In the lab, unstrained V3Pt (Pm-3n) shows a volume of 13.89 Å³/atom (diffraction). Within MEAM (force field), A15 V₃Pt (Pm-3n, cubic) (ε_[110] = -1.5%, uniaxial) is found to have a mean atomic volume of 14 A^3/atom.
rhombohedral Ba2 F1 N1 (R-3m, rhombohedral) (under biaxial strain of +2.4% in the (0001) plane) was studied in optB88-vdW, where its E_strained − E_unstrained equals 7.228 meV per atom and its direction-averaged in-plane stress σ_ip (positive for tension) equals 2.179 GPa.